Task: estimate the RS-DDH result for C2H6N4O2 (P21/c).
Answer: calculated band gap 5.91 eV

Task: estimate the HSE06 result for C3H6CrN2O6 (P21/m) (at 1 GPa).
Answer: calculated band gap 2.80 eV

Task: estimate the rVV10 result for C14H8AuAs6O2 (P-1) (under 3 GPa).
Answer: calculated band gap 0.00 eV

Task: estimate the HSE06 result for Ta3Nb (Cmcm) (+3.38% shear strain between [001] and [100]).
Answer: calculated band gap 0.00 eV

Task: estimate the HSE12 result for MgY2Ni4Si3 (P-4m2).
Answer: calculated band gap 0.00 eV

Q: What does HSE06 give for Cd2Zn3Se3Te2 (R3m) (at the lattice parameters of Hg2Zn3Se3Te2)?
A: The calculated band gap is 0.82 eV.

Task: estimate the SCAN result for C4H7BrINS2 (Cc) (under 3 GPa).
Answer: calculated band gap 2.64 eV

Q: What does LDA give for Li2PbF6 (P321)?
A: The calculated band gap is 3.38 eV.

Task: estimate the HSE06 result for BaHSeI (P63mc).
Answer: calculated band gap 4.39 eV

Q: What does GFN1-xTB (tight binding) give for HfSi4C5 (R3m)?
A: The calculated band gap is 1.24 eV.

Q: What does rev-vdW-DF2 give for SnGeBi4Te8 (C2/m)?
A: The calculated band gap is 0.40 eV.

Task: estimate the r2SCAN+D3(BJ)-ATM result for Sc2InS (R-3m).
Answer: calculated band gap 0.00 eV

Task: estimate the HSE06+D3 result for C14H10N4O4 (P-1).
Answer: calculated band gap 4.28 eV

Q: What does HLE17 give for Pb5CdSe3Te3 (P3m1) (-4.5% equibiaxial strain in (11-20), other strain components zero)?
A: The calculated band gap is 0.94 eV.

Q: What does AM05 give for RuRh2Ga3 (P4/mmm)?
A: The calculated band gap is 0.00 eV.

Task: estimate the HSE06 result for FeMnSe3 (P21/m).
Answer: calculated band gap 0.00 eV

Q: What does r2SCAN give for Hf2Ni3CuGa2 (P3m1) (ε = +1.5% along [0001], all other strain components zero)?
A: The calculated band gap is 0.00 eV.

As measured, In3PAs2 (alloy, F-43m) has a band gap of 0.7 eV (0 K, transmission edge and photoluminescence).
Task: estimate the HSE06 result for In3PAs2 (P4/mmm).
Answer: calculated band gap 0.00 eV

Experimentally, SiO2 (quartz, P3121) has a band gap of 9.0 eV (approximate).
Task: estimate the revPBE0 result for β-cristobalite SiO2 (I-42d).
Answer: calculated band gap 8.45 eV

Task: estimate the PBE0@PBE result for Ge2N2O (Cmc21) (+1% uniaxial strain along [010]).
Answer: calculated band gap 5.03 eV

Task: estimate the HSEsol result for HfMo6P4 (P-6m2) (under 6 GPa).
Answer: calculated band gap 0.00 eV

Q: What does HSE06 give for Mg6SnSiO2 (P4/mmm)?
A: The calculated band gap is 0.00 eV.

Q: What does HSE06+D3(BJ) give for AsO2 (Pmna) (under 1.5 GPa)?
A: The calculated band gap is 0.00 eV.

Task: estimate the HISS result for ZrTaNb6 (Amm2).
Answer: calculated band gap 0.00 eV